DFT results

Within PBE, B20 NiSi (P213) is found to have a v$_t$ (polycrystal) of 2.728 km/s and a Debye temperature derived from elastic moduli of 405.9 K. Measurements on NiSi (Pnma) find a Debye temperature of 497 K (single crystal, calorimetric, T^3 term of the low-temperature specific heat).

Within PBE, orthorhombic BaSi (No. 63) (pressurized to 0.5 GPa) is found to have a cell length a of 5.034 Å, a unit-cell parameter b of 12.06 Å, a length of lattice vector c of 4.134 Å, a density of 4.376 g cm⁻³, a mean NN distance of 2.951 Å and a shortest Ba–X distance (X in the first shell) of 3.404 Å. In the lab, BaSi (Cmcm) shows a = 5.028, b = 11.929, c = 4.131 Å (diffraction, on the paper's own axes). In the lab, BaSi (Cmcm) at ambient pressure shows a density of 4.433 g/cm³ (X-ray).